Simulation summary

Formula; Space group; Theory; Remark; Result; experiment
VIr3; Pm-3m; SevenNet-l3i5 (machine-learned potential); -; "Voigt–Reuss–Hill shear modulus 153.2 GPa; isotropic Young's modulus in the Voigt–Reuss–Hill (VRH) scheme 396.3 GPa; elastic constant C11 451.8 GPa; elastic constant C12 253.1 GPa; elastic constant C44 204.9 GPa; VRH Poisson's ratio 0.293"; -
MgZnO2; R-3m; DFT (PBEsol); -; "Voigt–Reuss–Hill shear modulus 85.97 GPa; isotropic Young's modulus in the Voigt–Reuss–Hill (VRH) scheme 221.3 GPa; relative energy vs. the Cm polymorph -1.03 meV per atom"; -
Fe3TeO6; R3; SevenNet-l3i5 (machine-learned potential); -; "Voigt–Reuss–Hill shear modulus 30.72 GPa; isotropic Young's modulus in the Voigt–Reuss–Hill (VRH) scheme 82.54 GPa; elastic constant C11 161.9 GPa; elastic constant C12 77.14 GPa; elastic constant C13 48.52 GPa; elastic constant C33 130.4 GPa"; -
wurtzite indium arsenide; -; AM05; doubtful; "Voigt–Reuss–Hill shear modulus 25.04 GPa; isotropic Young's modulus in the Voigt–Reuss–Hill (VRH) scheme 65.05 GPa; elastic constant C11 89.90 GPa; elastic constant C12 42.26 GPa; elastic constant C13 28.92 GPa; elastic constant C33 105.4 GPa"; InAs (F-43m): shear modulus = 28 GPa, Young's modulus = 74 GPa
β-silicon nitride; P6_3/m; DFT (PBEsol); -; "Voigt–Reuss–Hill shear modulus 117.9 GPa; isotropic Young's modulus in the Voigt–Reuss–Hill (VRH) scheme 304.3 GPa; elastic constant C11 407.5 GPa; elastic constant C12 190.4 GPa; elastic constant C13 113.5 GPa"; shear modulus = 123 GPa (β), Young's modulus = 310 GPa (β, ceramic, isotropic polycrystal), C11 = 433 GPa (single crystal, Brillouin scattering), C12 = 195 GPa (single crystal, Brillouin scattering), C13 = 120 GPa (β, whiskers)
RuAl5Cu; P-6m2; SevenNet-l3i5 (machine-learned potential); -; "Voigt–Reuss–Hill shear modulus 32.29 GPa; isotropic Young's modulus in the Voigt–Reuss–Hill (VRH) scheme 88.86 GPa; elastic constant C11 161.0 GPa; elastic constant C12 89.96 GPa; elastic constant C13 101.2 GPa; elastic constant C33 169.5 GPa"; -
CdZn3Te4; P-43m; Stillinger-Weber (force field); -; "Voigt–Reuss–Hill shear modulus 21.64 GPa; isotropic Young's modulus in the Voigt–Reuss–Hill (VRH) scheme 57.21 GPa; elastic constant C11 76.50 GPa; elastic constant C12 42.07 GPa; elastic constant C44 25.21 GPa"; -
K2Ag2SeTe; P4mm; PET-OMat-S (machine-learned potential); -; "Voigt–Reuss–Hill shear modulus 12.65 GPa; isotropic Young's modulus in the Voigt–Reuss–Hill (VRH) scheme 32.31 GPa; elastic constant C11 47.21 GPa; elastic constant C12 8.86 GPa; elastic constant C13 16.73 GPa; elastic constant C33 38.08 GPa"; -
MgCd6O7; C2/m; MACE-MPA-0 (machine-learned potential); -; "Voigt–Reuss–Hill shear modulus 46.52 GPa; isotropic Young's modulus in the Voigt–Reuss–Hill (VRH) scheme 124.0 GPa; VRH Poisson's ratio 0.332; vL (polycrystal) 5.014 km/s; vt (polycrystal) 2.513 km/s; Debye temperature (elastic) 356.4 K"; -
rock-salt scandium bismuthide; -; PET-OMat-S (machine-learned potential); -; "Voigt–Reuss–Hill shear modulus 25.99 GPa; isotropic Young's modulus in the Voigt–Reuss–Hill (VRH) scheme 67.64 GPa; elastic constant C11 123.8 GPa; elastic constant C12 23.24 GPa; elastic constant C44 16.16 GPa"; -
MnFe5Ni6; P4/mmm; MACE-MPA-0 (machine-learned potential); -; "Voigt–Reuss–Hill shear modulus 84.32 GPa; isotropic Young's modulus in the Voigt–Reuss–Hill (VRH) scheme 215.4 GPa; elastic constant C11 280.6 GPa; elastic constant C12 56.71 GPa; elastic constant C13 125.6 GPa; elastic constant C33 290.8 GPa"; -
YMo4N5; P4/mmm; PET-OMAD-S (machine-learned potential); -; "Voigt–Reuss–Hill shear modulus 25.59 GPa; isotropic Young's modulus in the Voigt–Reuss–Hill (VRH) scheme 71.94 GPa; elastic constant C11 132.2 GPa; elastic constant C12 121.3 GPa; elastic constant C13 106.6 GPa; elastic constant C33 232.1 GPa"; -